With DFT-HSE06, we obtain for BeCd3S4 in I-42m (-1% uniaxial strain along [110]) a unit-cell edge length a of 5.607 Å, a c of 11.21 Å, a density of 4.472 g/cm^3, an average nearest-neighbor distance of 2.283 Å, a minimum first-shell distance around S of 2.127 Å and a d_max from S to its first coordination shell of 2.133 Å.

Calculations on cubic perovskite lanthanum titanium trioxide (P = 4 GPa) with DFT-r2SCAN yield a unit-cell edge length a of 3.910 Å, a density of 6.523 g/cm^3, an average nearest-neighbor distance of 2.117 Å, a minimum first-shell distance around O of 1.955 Å, a d_max from O to its first coordination shell of 1.955 Å and a relative change in volume ΔV/V0 of -1.986 %. As measured, LaTiO3 (Pm-3m) at ambient pressure has a = 3.92 Å (diffraction).